Sr11InSb9 (Iba2): calculated and measured properties

Volume. Calculations give 34.12 Å³/atom with r²SCAN+rVV10. In the lab it is 33.80 Å³/atom (120 K, diffraction).

Density. Calculations give 5.04 g/cm³ with r²SCAN+rVV10. Experiment gives 5.086 g/cm³ (orthorhombic, 120 K, X-ray density).